Calculated properties

HSE gives RhCoCa₃O₆ (R3̄c) a net magnetic moment μ of 0.0 μB/atom. When it is measured, the saturation moment per atom is 0.3636 μB (in a saturating field, field-induced saturation magnetisation).
r²SCAN gives LaCa₅ (P6̄m2) a net magnetic moment μ of 0.0 μB/atom.
r²SCAN gives BaGe₇P₁₂ (R3̄) a net magnetic moment μ of 0.0 μB/atom.
r²SCAN predicts that Sc6Rh7Al16 (Fm-3m) has a net magnetic moment μ of 0.0 μB/atom.
r²SCAN predicts that In3AlP4 (P-43m) has a net magnetic moment μ of 0.0 μB/atom.
r²SCAN predicts that ScMg₂SbO₆ (R3) has a net magnetic moment μ of 0.0 μB/atom.
OFR2 gives Co₃Fe₂ (I4/mmm) a net magnetic moment μ of 2.1 μB/atom.
r²SCAN gives Na₂Sb₄O₇ (C2/c) a net magnetic moment μ of 0.0 μB/atom.